First-principles data

We ran GGA-PBEsol on tetragonal LaMn<sub>2</sub>Sn<sub>2</sub> (space group I4/mmm, no. 139) and found that its density is 7.314 g/cm³, its mean distance to the nearest neighbour is 2.784 Å, its lattice constant a is 4.394 Å, its lattice constant c is 11.44 Å and its mean distance from the La site to its 16 nearest neighbours is 3.511 Å. We ran PET-OMat-S (machine-learned potential) on hexagonal HfCuSn (space group P6<sub>3</sub>/mmc, no. 194) and found that its formation energy is -0.24 eV per atom. When Co5Al6 (space group Immm) is calculated with PET-OMat-S (machine-learned potential), the bulk modulus is 156 GPa. When rock salt UAs is calculated with HISS (remark: doubtful), the volume is 27.6 Å³ per atom. Experimentally, it has a volume of 23.96 Å³/atom (diffraction). We ran PET-OMat-S+D3(BJ) (machine-learned potential) on monoclinic ordered BaZnSe<sub>1.5</sub>S<sub>0.5</sub> (space group C2/m, no. 12) and found that its bulk modulus is 26 GPa. When Pb2Sn6Se7S (space group Cm) (+2% biaxial strain in the (010) plane) is calculated with PBEsol0, the calculated band gap is 1.34 eV. We ran optB88-vdW on orthorhombic NbCoSi (space group Imma, no. 74) and found that its density of states within about 0.2 eV of the Fermi level is 0.781 states/eV per atom. When AgMnF3 (space group Pm-3m) (on the lattice of AgZnF3) is calculated with GGA-PBEsol, the density of states within about 0.2 eV of the Fermi level is 0.200 states/eV per atom, the spin polarisation near the Fermi level is 67.24 % and the largest spin moment on one atom is 4.250 μB. When rhombohedral SrBi<sub>2</sub>TiO<sub>6</sub> (space group R3, no. 146) (pressure: 6 GPa) is calculated with HSE06+BSE, the binding energy of the lowest direct exciton is 0.423 eV, the energy of the lowest bright exciton is 3.656 eV and the refractive index at 589 nm with excitons is 2.672. When Co2Pd2Cu3 (space group Imm2) (on the lattice of Co2Pd2Ni3) is calculated with GGA-PBEsol, the density of states within about 0.2 eV of the Fermi level is 1.001 states/eV per atom, the spin polarisation near the Fermi level is -70.18 % and the largest spin moment on one atom is 1.780 μB. When hexagonal LiTaTe<sub>2</sub> (space group P6<sub>3</sub>/mmc, no. 194) is calculated with GGA-PBEsol, the hole mass (harmonic mean over directions) is 0.904 m_e, the shear modulus (Hill average) is 37.25 GPa, the Young's modulus (Hill average) is 91.98 GPa, the elastic constant C11 is 120.0 GPa and the elastic constant C12 is 29.40 GPa. When trigonal SrAg<sub>2</sub>S<sub>2</sub> (space group P-3m1, no. 164) is calculated with PET-OMAD-S (machine-learned potential), the formation energy is -0.92 eV per atom.